Simulation summary

Co (Fm-3m) / PW91 / net moment: 1.66 μB per atom [experiment: saturation moment per atom = 1.7 μB (close-packed cubic)]
orthorhombic CuFeSiO4 (Pnma) / r2SCAN / net moment: 0.71 μB per atom
tetragonal TiVO4 (titanium vanadium oxide) (I-4m2) / AM05 / net moment: 0.16 μB per atom
rhombohedral TaV2MoS6 (tantalum vanadium molybdenum sulfide) (R3) / PBEsol (remark: doubtful) / net moment: 0.26 μB per atom
hexagonal Mn2BiGaO5 (manganese bismuth gallium oxide) (P63/mmc) / r2SCAN / net moment: 0.00 μB per atom
hexagonal VSe (vanadium(II) selenide) (P63/mmc) / WC (remark: not the ground state) / net moment: 1.11 μB per atom
Ti2NbVS8 (Pmmm), +1.5% shear strain between [010] and [100] / AM05 / net moment: 0.00 μB per atom
CoPtAl2 (P4/mmm) / PBE / net moment: 0.19 μB per atom
orthorhombic Li2CoCl4 (lithium cobalt chloride) (Cmmm), ε = +1.5% along [010], all other strain components zero / r2SCANh / net moment: 0.43 μB per atom [experiment: unstrained Li2CoCl4 (Cmmm): saturation moment per atom = 0.34 μB (powder, in a saturating field, 2.5 K, SQUID magnetisation at 70 kOe)]
tetragonal Ba2FeMoO6 (barium iron molybdenum oxide) (I4/mmm) / PBE+U / net moment: 0.40 μB per atom [experiment: Ba2FeMoO6 (Fm-3m): saturation moment per atom = 0.372 μB (polycrystal, 10 K, SQUID magnetometry)]
orthorhombic Ca2CoSi3 (calcium cobalt silicide) (Pnnm) / PBE / net moment: 0.00 μB per atom
VNbO4 (Cmmm), +2% biaxial strain in the (001) plane / PBEsol / net moment: 0.29 μB per atom
tetragonal PVO3 (P4mm), pressurized to 5 GPa / PBE / net moment: 0.24 μB per atom
Ir2Co3Ni (C2/m), +2.4% uniaxial strain along [001], other dimensions held / PBE / net moment: 1.02 μB per atom
tetragonal intermetallic Mn2AgAl (P4/mmm), AFM stacking of FM (001) layers / LDA / net moment: 0.00 μB per atom
monoclinic CaMn4O7 (calcium manganese oxide) (C2/c) / r2SCAN / net moment: 1.33 μB per atom
ilmenite-type MnNiO3 (R-3), +1.6% biaxial strain in the (0001) plane / PBEsol+U / net moment: 0.20 μB per atom [experiment: unstrained MnNiO3 (R-3): saturation moment per atom = 0.152 μB (0 K)]
pyrite cobalt disulphide / r2SCAN / net moment: 0.33 μB per atom [experiment: saturation moment per atom = 0.3 μB (cubic pyrite)]
tetragonal intermetallic FeCo2Pt3Ni2 (P4mm) / WC / net moment: 1.07 μB per atom
tetragonal intermetallic IrCoAl2 (P4/mmm), uniaxial strain ∥ [001]: +2.4% / PBE / net moment: 0.07 μB per atom
monoclinic PdCrO2 (palladium chromium oxide) (C2/m), uniaxial strain ∥ [010]: +1.5% / LDA / net moment: 0.00 μB per atom
tetragonal intermetallic FeNi2 (I4/mmm) / r2SCAN / net moment: 1.41 μB per atom [experiment: FeNi2 (alloy, Fm-3m): saturation moment per atom = 1.444 μB (2 K, SQUID)]
tetragonal intermetallic Fe2RuPt (P4/mmm), pressurized to 2 GPa / PBEsol / net moment: 1.38 μB per atom
NiO (Fm-3m), +2.4% biaxial strain in the (001) plane / PBE (remark: not the ground state; doubtful) / net moment: 0.00 μB per atom
hexagonal intermetallic Fe6AgNi (P-6m2) / PBEsol (remark: doubtful) / net moment: 1.39 μB per atom
tetragonal intermetallic Fe2Co3Pt3 (P4mm) / LDA / net moment: 1.41 μB per atom
orthorhombic intermetallic CoFe (Cmmm) / PBE / net moment: 2.13 μB per atom [experiment: CoFe (phase not stated): saturation moment per atom = 2.4 μB (293 K)]
B2 TiCu (Pm-3m), on the lattice of TiRu / r2SCAN+rVV10 / net moment: 0.47 μB per atom
tetragonal rutile vanadium(IV) oxide / LDA / net moment: 0.29 μB per atom
orthorhombic FeCoB2 (iron cobalt boride) (Pmc21) / LDA / net moment: 0.22 μB per atom
hexagonal intermetallic Ru2Co (P63/mmc) / LDA (VWN) (remark: doubtful) / net moment: 0.28 μB per atom
tetragonal intermetallic Fe5Pt3Ni2 (P4/mmm), pressurized to 5 GPa / PBE / net moment: 1.58 μB per atom